First-principles data

compound & symmetry & system & method & remark & volume [Å³/atom] & lab value \\
\hline
TaIrP & Pnma & - & r2SCAN & - & 14 & - \\
SnGe$_3$Se$_2$Te$_2$ & R3m & -0.75% uniaxial strain parallel to [1$\bar{1}$00] & rev-vdW-DF2 & - & 26 & - \\
TaNb$_4$N$_5$ & R$\bar{3}$m & at p = 6 GPa & r2SCAN & - & 11 & - \\
LiScSeTe & R3m & - & r2SCAN & - & 29 & - \\
ZrV$_2$N & Cmmm & at p = 15 GPa & SevenNet-l3i5 (machine-learned potential) & - & 13 & - \\
HfTaNbN$_3$ & P3m1 & - & MS2 & - & 11 & - \\
LiAgNaTaTe$_4$ & P222 & - & PBEsol & - & 39 & - \\
VRh & P4/mmm & at p = 9 GPa & PBEsol & - & 13 & VRh (P4/mmm) at ambient pressure: volume 13.58 Å³/atom (diffraction) \\
AgAsF$_4$ & P4/mmm & - & PET-MAD-S 1.6+D3(BJ) (machine-learned potential) & - & 13 & - \\
tetragonal zircon bismuth orthovanadate & - & -1.2% (001) biaxial strain & PBEsol & - & 14 & unstrained BiVO4 (I41/amd): volume 14.63 Å³/atom (diffraction) \\
Mn$_3$PtNi$_2$ & Cmmm & - & PBEsol & not the ground state & 13 & - \\
Rb3KCu2Sb2 & Pm & -3.6% uniaxial strain along [100] & r2SCAN & - & 35 & - \\
Pd$_{10}$SeS$_7$ & P1 & - & PET-OMat-S (machine-learned potential) & - & 17 & - \\
B$_5$N$_4$P & I$\bar{4}$m2 & - & r2SCAN & - & 7 & - \\
Ag3Cd2AsO6 & C2/m & - & r2SCAN & - & 14 & - \\
Fe3As & Pm-3m & - & r2SCAN & - & 13 & - \\
BTe & P$\bar{3}$m1 & - & LDA & - & 20 & - \\
TiPtNi2Al4 & R3m & - & r2SCAN & - & 14 & - \\
Ge13Sn3 & R3m & - & PET-MAD-S 1.6 (machine-learned potential) & - & 25 & - \\
Cs$_3$Na$_3$As$_2$ & P3m1 & - & r2SCAN & - & 39 & - \\
KNaTlPO$_4$ & I$\bar{4}$ & - & MACE-MPA-0 (machine-learned potential) & - & 17 & - \\
GaAlAs$_2$ & P6$_3$mc & - & r2SCAN+D3(BJ) & - & 22 & - \\
Mg$_2$GaSbN$_4$ & Pmn2$_1$ & - & PBEsol & - & 13 & - \\
NaF$_5$ & I4$_1$/amd & at p = 20 GPa & SG4 & - & 10 & - \\
NbCo4Al3 & P4/mmm & - & HSE06 & - & 12 & - \\
Cr3Os & Pm-3n & - & SCAN & - & 12 & volume 12.85 Å³/atom (diffraction) \\
InSbCl$_6$ & C2/m & - & PBEsol & - & 29 & - \\
C9H11NO3 & P1 & - & r2SCAN+D3(BJ) & - & 9 & volume 9.32 Å³/atom (173 K, diffraction) \\
C$_{28}$H$_{16}$N$_2$ & C2/c & at p = 6 GPa & rVV10 & doubtful: the cell isn't fully relaxed & 8 & C28H16N2 (C2/c) at ambient pressure: volume 10.38 Å³/atom (190 K, diffraction) \\
In$_6$P$_4$AsSb & P3m1 & -1% (0001) biaxial strain & r2SCAN & - & 27 & - \\
TiAuTl$_2$ & P4/mmm & - & r2SCAN & - & 21 & - \\
HfTaS2Se2 & C2/m & (100) in-plane biaxial strain of -0.75% & r2SCAN+D3(BJ) & - & 22 & - \\